Calculations on CaIr2B2 (space group Fddd) with GGA-PBE yield a shear modulus μ of 60.2 GPa and a Young modulus of 162 GPa.
Calculations on Na4SnO4 (space group P-1) with GGA-PBE yield a density of 3.26 g/cm³, an energy relative to competing phases of -9 meV/atom and a cohesive energy (E_coh) of 3.77 eV/atom.
With r2SCAN meta-GGA, we obtain for LaThAl2 (space group Pmmn) a density of 6.23 g/cm³, an energy relative to competing phases of 39 meV/atom, a cohesive energy (E_coh) of 4.65 eV/atom and a Fermi-level density of states of 0.73 per eV per atom.
With r2SCAN meta-GGA, we obtain for CrTiO4 (space group Pmn21) (remark: the magnetic order is undecided) a largest site-resolved magnetic moment of 1.81 μ_B, a magnetisation μ0M of 0.39 T, a modulus of the electron spin polarization P(EF) of 100 % and an energy of the lowest non-ferromagnetic order relative to the ferromagnetic state of 2 meV per magnetic atom.
Calculations on ScWO4 (space group P-1) with HSE06 hybrid DFT yield a calculated smallest direct gap of 2.11 eV.
With r2SCAN meta-GGA, we obtain for Rb2Na3TlO4 (space group Ibam) a volume per atom of 19 Å³/atom.
With GGA-PBE, we obtain for Tm2YScO6 (space group P-1) a volume per atom of 14 Å³/atom.
With rev-vdW-DF2, we obtain for KAuO2 (space group Pmmm) a volume per atom of 16 Å³/atom. When it is measured, the volume is 15.75 Å³/atom (diffraction).
Calculations on LiTaS3 (space group Cmcm) with r2SCAN meta-GGA yield a volume per atom of 18 Å³/atom.
With GGA-PBE, we obtain for Cs4CrS4 (space group P-421c) a largest site-resolved magnetic moment of 1.71 μ_B, a magnetisation μ0M of 0.00 T and an energy of the lowest non-ferromagnetic order relative to the ferromagnetic state of 0.0 meV per magnetic atom.
With HSE06 hybrid DFT, we obtain for Ag2PtCl6 (space group R-3) a calculated bandgap energy of 2.8 eV.
With r2SCAN meta-GGA, we obtain for RhIn3 (space group P42/mnm) a ΔHf of -0.4 eV/atom.